| compound | space group | system | experiment | theory | result |
|---|---|---|---|---|---|
| Ta2Nb2Ru | I4/mmm | - | - | DFT-HSE06 | electronic density of states near the Fermi level (within about 0.2 eV) 0.466 states/eV per atom |
| CaPdRuSi2 | I-4m2 | - | - | HISS | electronic density of states near the Fermi level (within about 0.2 eV) 0.223 states/eV per atom; G<sub>H</sub> 89.18 GPa; Young's modulus (Voigt–Reuss–Hill average) 218.8 GPa; elastic stiffness constant C<sub>11</sub> 262.0 GPa; elastic stiffness constant C<sub>12</sub> 98.08 GPa; elastic stiffness constant C<sub>13</sub> 72.20 GPa |
| Cu1 W2 | P-3m1, no. 164 | - | - | r²SCAN+rVV10 | electronic density of states near the Fermi level (within about 0.2 eV) 0.640 states/eV per atom; avg. Fermi velocity v<sub>F</sub> 4.398 10⁵ m/s |
| As1 In5 N2 P2 | R3m, no. 160 | - | - | DFT-r2SCAN | electronic density of states near the Fermi level (within about 0.2 eV) 0.074 states/eV per atom |
| Ag1 Ru1 W2 | Cmmm, no. 65 | - | - | optB88-vdW | electronic density of states near the Fermi level (within about 0.2 eV) 0.684 states/eV per atom |
| Ta3Mo4 | R-3m | - | - | DFT-PBEsol | electronic density of states near the Fermi level (within about 0.2 eV) 0.472 states/eV per atom; G<sub>H</sub> 107.4 GPa; Young's modulus (Voigt–Reuss–Hill average) 282.0 GPa; elastic stiffness constant C<sub>11</sub> 391.2 GPa; elastic stiffness constant C<sub>12</sub> 175.9 GPa; elastic stiffness constant C<sub>13</sub> 194.7 GPa |
| Cu2 Ir1 Ta1 | I4/mmm, no. 139 | - | - | DFT-HSE06 | electronic density of states near the Fermi level (within about 0.2 eV) 0.400 states/eV per atom; avg. Fermi velocity v<sub>F</sub> 5.852 10⁵ m/s |
| Zr3BC3 | P4/mmm | - | - | DFT-r2SCAN | electronic density of states near the Fermi level (within about 0.2 eV) 0.204 states/eV per atom |
| Cu4 In1 Mn1 | F-43m, no. 216 | - | Cu4 In1 Mn1 (P63mc): ordered moment 4.5 μB (for Mn, at 22 K, by neutron diffraction) | SCAN+rVV10 | electronic density of states near the Fermi level (within about 0.2 eV) 0.312 states/eV per atom; spin polarization near the Fermi level 28.67 %; maximum local spin moment 4.159 μ_B |
| rock-salt hafnium carbide | - | +1.5% uniaxial strain along [110] | - | rVV10 | electronic density of states near the Fermi level (within about 0.2 eV) 0.143 states/eV per atom; direction-averaged Drude plasma frequency 3.507 eV; orientation-averaged ρλ product 27.40 10⁻¹⁶ Ω m²; total energy per atom referenced to zero strain 3.595 meV/atom; σ (uniaxial, tension positive) 6.086 GPa |
| orthorhombic ruthenium diboride | - | +1% biaxial strain in the (100) plane | - | DFT-HSE06 | electronic density of states near the Fermi level (within about 0.2 eV) 0.119 states/eV per atom; total energy per atom referenced to zero strain 3.869 meV/atom; average in-plane stress (tensile positive) 6.890 GPa |
| TaFeIrAl | F-43m | - | - | DFT-PBEsol | electronic density of states near the Fermi level (within about 0.2 eV) 0.425 states/eV per atom; avg. Fermi velocity v<sub>F</sub> 3.157 10⁵ m/s; spin polarization near the Fermi level 91.48 %; G<sub>H</sub> 75.69 GPa; Young's modulus (Voigt–Reuss–Hill average) 205.8 GPa; elastic stiffness constant C<sub>11</sub> 295.7 GPa |
| Mo2 Nb3 Ru1 | P4/mmm, no. 123 | on the lattice of V3Mo2Ru | - | optB88-vdW | electronic density of states near the Fermi level (within about 0.2 eV) 0.575 states/eV per atom |
| Ni2 Si2 Zr1 | I4/mmm, no. 139 | - | - | optB86b-vdW | electronic density of states near the Fermi level (within about 0.2 eV) 0.581 states/eV per atom |
| Y3TeS2 | P-3m1 | - | - | DFT-PBEsol | electronic density of states near the Fermi level (within about 0.2 eV) 0.514 states/eV per atom; direction-averaged Drude plasma frequency 4.136 eV; intraband plasma energy for polarisation parallel to the basal plane 4.419 eV; c-axis Drude plasma frequency 3.501 eV; orientation-averaged ρλ product 16.37 10⁻¹⁶ Ω m²; bulk resistivity × MFP, basal plane 14.74 10⁻¹⁶ Ω m² |
| Ti3HfC2N2 | Cmmm | - | - | DFT-r2SCAN | electronic density of states near the Fermi level (within about 0.2 eV) 0.315 states/eV per atom |